Simulation summary

Y4Ru3Pt9 intermetallic (Pm-3m, no. 221), interstitial B
functional: r2SCAN meta-GGA
binding energy of an extra boron atom to the host lattice: 3.09 eV
ΔV_rel(B_i): 3.2 Å^3
change in total cell magnetisation on addition of one boron atom: 3.12 μ_B

Sc3Zr3Ni2 (Cm)
functional: r2SCAN meta-GGA
heat of formation: -0.23 eV per atom

ringwoodite (magnesium orthosilicate)
functional: HSEsol
heat of formation: -2.96 eV per atom
observed: formation enthalpy -2130 kJ/mol, or -3.15 eV/atom (298.15 K)

Nb29N50 (Amm2)
functional: r2SCAN meta-GGA
calculated density: 5.47 g/cm^3
decomposition energy (negative if stable): 130 meV per atom
energy of cohesion: 6.30 eV per atom
N(E_F): 0.24 per eV per atom